Simulation summary

Q: What does DFT-r2SCAN give for CuNi3O6 in Cmmm?
A: The shear modulus is 80 GPa and the elastic modulus is 214 GPa.

Q: What does r2SCAN+rVV10 give for GeLiTe2 in R-3m?
A: The formation energy per atom is -0.41 eV per atom.

Q: What does DFT-r2SCAN give for O6TaTiV in P-421m?
A: The formation energy per atom is -3.08 eV per atom.

Q: What does r2SCAN+U give for CsCuO2 in Cmcm?
A: The theoretical density is 4.33 g/cm3 and the energy above the convex hull of competing phases is -30 meV per atom.

Q: What does strained cells' levels (r2SCAN, without spin-orbit coupling) give for BaKSb in F-43m (temperature: 900, bands: hse06, carriers: holes, doping: 19)?
A: The hole deformation potential is 1.6 eV.

Task: estimate the DFT-PBEsol result for the LiSiY (11-28) surface in P63/mmc.
Answer: surface formation energy 1.20 J/m^2

Task: estimate the DFT-r2SCAN result for In2Mg2PtRu in P42/nnm.
Answer: volume per atom 20.7 Å^3/atom

Task: estimate the r2SCAN+rVV10 result for SeSn3Te2 in Cm.
Answer: bulk modulus K 36 GPa

Q: What does DFT-r2SCAN give for In2P2Sr in P63/mmc?
A: The theoretical density is 4.77 g/cm3, the energy above the convex hull of competing phases is -72 meV per atom and the E_coh per atom is 3.46 eV per atom.

When Ge2O7Y2 (P41212) is measured, the volume is 13.02 Å³/atom (diffraction).
Task: estimate the DFT-HSE06 result for cubic pyrochlore Ge2O7Y2.
Answer: volume per atom 11.0 Å^3/atom

Q: What does DFT-r2SCAN give for Br3In in P-3?
A: The theoretical direct band gap is 2.54 eV.

Q: What does HSE06, with r2SCAN's spin-orbit correction give for Tl4Ge8S3 in R-3m?
A: The theoretical photodiode Eg is 0.56 eV.

Task: estimate the DFT-r2SCAN result for AlAs4CuGe2 in I-4.
Answer: volume per atom 22.1 Å^3/atom

Q: What does DFT-HSE06 give for Au2MgO4 in I41/a?
A: The magnetic moment is 0.00 μ_B/atom.

Q: What does Boltzmann equation in PET-MAD, on a structure that the potential relaxed and DFT didn't give for Ga2InN3 in Imm2 (temperature: 300)?
A: The coherence fraction κC/κL at room temperature (MLIP, BTE) is 0.10 %, the MLIP-BTE ratio of four-phonon to total scattering for heat-conducting modes at room temperature is 4.9 %, the phonon MFP at 50% of cumulative κL at room temperature from the Boltzmann transport equation with an MLIP is 200.4 nm, the κph(300 K) along a from Boltzmann transport with a machine-learned force field is 95.09 W/m-K, the lattice thermal conductivity κb at room temperature from BTE calculations with an ML potential is 65.17 W/m-K and the MLIP-based BTE lattice thermal conductivity along c at room temperature is 71.14 W/m-K.

Task: estimate the DFT-r2SCAN result for the F5Hg2K (010) surface in P21/c.
Answer: ionization energy 7.55 eV

Q: What does DFT-r2SCAN give for AgClF3HSr3 in Imm2?
A: The volume per atom is 20.2 Å^3/atom.

Q: What does DFT-r2SCAN give for the (011) surface of Y2InN in Cmcm?
A: The WF is 3.21 eV.

Task: estimate the BSE on r2SCAN result for F10Hf2K4O2 in C2/m.
Answer: linear dichroism at the O 1s absorption edge 17.99 Mb and redshift of the first oxygen K-edge peak from the conduction band onset by the Bethe-Salpeter equation 6.6 eV

Task: estimate the DFT-r2SCAN result for As4Ga2MgSi in I-42m.
Answer: lattice thermal conductivity along the a axis at room temperature from the Boltzmann transport equation with r2SCAN 21.45 W/m-K, lattice thermal cond. κ_latt ∥ b (T = 300 K, r2SCAN, Boltzmann eq.) 21.45 W/m-K, c-axis lattice thermal conductivity at room temperature from the Boltzmann transport equation with r2SCAN 20.71 W/m-K, phonon mean free path at which the normalized cumulative κL reaches 0.5 (BTE with r2SCAN, T = 300 K) 230.5 nm, average lattice thermal conductivity κL at room temperature without isotope scattering (Boltzmann transport equation, r2SCAN) 21.46 W/m-K and four-phonon (4ph) share of scattering among the phonons responsible for heat transport at room temperature from the Peierls–Boltzmann equation in r2SCAN 9.0 %

Task: estimate the DFT-r2SCAN result for AgPdSc2 in Fm-3m.
Answer: minimum over directions of the r2SCAN phonon-limited resistivity ρ at room temperature 18.41 μΩ cm, resistivity ratio of the least conductive to the most conductive direction at the r2SCAN level 1.00, phonon contribution to the resistivity at 77 K (Ziman formula, r2SCAN meta-GGA) 3.76 μΩ cm, r2SCAN phonon-limited TCR at room temperature 0.347 % per K, Drude mean free time of electrons at room temperature from the r2SCAN functional 8.1 fs and plasma energy ħω_p (r2SCAN) 5.74 eV

Task: estimate the r2SCAN+rVV10 result for ordered Hg0.75Cd0.25Te in P-43m.
Answer: volume per atom 34.7 Å^3/atom

Q: What does Boltzmann equation in PET-MAD, on a structure that the potential relaxed and DFT didn't give for BeNaP in P63/mmc (temperature: 300)?
A: The coherence fraction κC/κL at room temperature (MLIP, BTE) is 1.00 %, the MLIP-BTE ratio of four-phonon to total scattering for heat-conducting modes at room temperature is 22.0 %, the phonon MFP at 50% of cumulative κL at room temperature from the Boltzmann transport equation with an MLIP is 21.9 nm, the κph(300 K) along a from Boltzmann transport with a machine-learned force field is 23.58 W/m-K, the lattice thermal conductivity κb at room temperature from BTE calculations with an ML potential is 23.58 W/m-K and the MLIP-based BTE lattice thermal conductivity along c at room temperature is 5.95 W/m-K.

Task: estimate the DFT-r2SCAN result for Cs2O3Sn in C2/m.
Answer: theoretical density 4.89 g/cm3, energy above the convex hull of competing phases 89 meV per atom and E_coh per atom 3.85 eV per atom

Q: What does DFT-r2SCAN give for B4LiY in Cmmm (spin-orbit: if heavy)?
A: The electrical resistivity of a square nanowire 8 nm wide at room temperature (r2SCAN, with any SOC correction) is 30.5 μΩ cm.

Task: estimate the DD-RSH-CAM with spin-orbit coupling result for HgTiO3 in R-3c.
Answer: theoretical energy band gap 3.04 eV

Task: estimate the DFT-HSE06 result for GeNiO3 in C2/m (temperature: 300) (remark: without scattering by spins).
Answer: phonon thermal conductivity in the direction of highest conductivity at room temperature from HSE06 Boltzmann transport calculations 32.21 W/m-K, isotropic average of κl at room temperature in the absence of isotopic disorder (HSE06 Boltzmann transport calculation) 21.72 W/m-K, aa component of the lattice thermal conductivity tensor at room temperature (phonon Boltzmann equation, DFT-HSE06) 10.57 W/m-K, b-axis lattice thermal conductivity at room temperature (HSE06, phonon BTE) 32.21 W/m-K and HSE06 κph(300 K) along the crystallographic c axis from the Peierls–Boltzmann equation 21.11 W/m-K

Q: What does DFT-PBEsol give for Ag2FeO12P3Zn2 in Cc?
A: The theoretical direct band gap is 0.53 eV.

Q: What does a Pourbaix diagram (r2SCAN, with tabulated energies of ions and oxides) give for K12O6W in R-3 (pH: 7)?
A: The ΔG_pbx (pH 7, 0 V) is 1.43 eV per atom, the fraction of non-O, non-H atoms dissolved or released as gas at pH 7 and 0 V is 100 % and the volume ratio of oxygen-containing solid products to the parent phase at pH 7 and 0 V is 0.0.

Q: What does strained cells' levels (r2SCAN, without spin-orbit coupling) give for Sn5TeS4 in Cmc21 (temperature: 600, bands: hse06, carriers: holes, doping: 19)?
A: The hole deformation potential is 3.0 eV.

Q: What does DFT-HSE06 give for F7PSi in R3m?
A: The theoretical energy band gap is 7.63 eV.

Q: What does r2SCAN+U give for Mo2O3 in Pbcn?
A: The Λ50 (r2SCAN+U phonon BTE, 300 K) is 93.9 nm and the r2SCAN+U BTE 4ph share of heat-carrying phonon scattering at room temperature is 1.9 %.